Computed values

According to PBEsol+D3, C2MgN2Se2 (space group P21/c) (at 4.5 GPa) has a calculated energy gap of 2.7 eV.
At the hybrid DFT (HSE06) level, A15 Cr3Os shows a calculated energy gap of 0.0 eV. Experimentally, Cr3Os (Pm-3n) has a band gap of 0 eV (A15, a metal, no gap).
At the DD-r2SCANH level, Rb3K2CuAsP (space group #166) (R-3m order with 0% unlike pairs) shows a calculated energy gap of 2.0 eV.
According to r2SCANh, H3PS4 (space group #8) has a calculated energy gap of 3.7 eV.
According to r2SCAN+SOC, Fe4Pt3Mn (space group #47) has a calculated energy gap of 0.0 eV.
At the DFT (PBEsol) level, Ru3IrGa4 (space group R-3m) shows a calculated energy gap of 0.0 eV.
At the PBEsol+DMFT level, beta-vanadia (space group #11) shows a calculated energy gap of 2.3 eV. Measurements on V2O5 (orthorhombic Pmmn) find an optical gap of 2.11 eV (powder, 300 K, UV-vis diffuse reflectance).
At the HSE06+D3(BJ) level, C20H10Cl8O4 (space group #2) shows a calculated energy gap of 3.1 eV.
According to B1WC, silver tetracyanoborate (space group #215) (at 3 GPa) has a calculated energy gap of 5.7 eV.
According to PBEsol0, ordered InAl0.5Ga0.5Se3 (space group #1) (+0.75% uniaxial strain along [001]) has a calculated energy gap of 2.5 eV.
According to r2SCAN+D3(BJ), TaPt3Se8 (space group #12) (-1.6% uniaxial strain along [001]) has a calculated energy gap of 0.0 eV.
According to hybrid DFT (HSE06), CsSmO2 (space group #166) (on the lattice of RbSmO2) has a calculated energy gap of 0.0 eV.
According to vdW-DF3-opt2, Ru2As3Bi (space group #6) (remark: doubtful: the gap is so narrow that the bands may be crossed or inverted) has a calculated energy gap of 0.0 eV.
According to AM05, anticotunnite lithia (+1.5% biaxial strain in the (100) plane) has a calculated energy gap of 5.4 eV. When unstrained Li2O (Fm-3m) is measured, the band gap is 8.0 eV.
According to hybrid DFT (HSE06), WGaBr6 (space group #216) has a calculated energy gap of 0.0 eV.
According to hybrid DFT (HSE06), Hf3TiP4 (space group P-3m1) has a calculated energy gap of 0.0 eV.
According to DFT (r2SCAN), Ti3MoPd2 (space group #164) has a calculated energy gap of 0.0 eV.
At the DFT (PBEsol) level, RhCuAl (space group Fmmm) shows a calculated energy gap of 0.0 eV.
According to QSGW, K2NaGeOF5 (space group I4mm) has a calculated energy gap of 8.7 eV.
At the hybrid DFT (HSE06) level, LiNbRhIn (space group #216) (on the lattice of LiNbRhAl) shows a calculated energy gap of 1.1 eV.
According to HISS, CaCo2Ge2 (space group #139) has a calculated energy gap of 0.0 eV.
According to DFT (r2SCAN), scandium mononitride (space group #136) has a calculated energy gap of 2.4 eV. As measured, ScN (Fm-3m) has a band gap of 0.9 eV.
At the OFR2 level, Mo3Cr2 (space group #123) (-1.2% uniaxial strain along [001]) shows a calculated energy gap of 0.0 eV.
At the HSE06+D3(BJ) level, Ta2Pt3S6Se4 (space group #156) shows a calculated energy gap of 0.0 eV.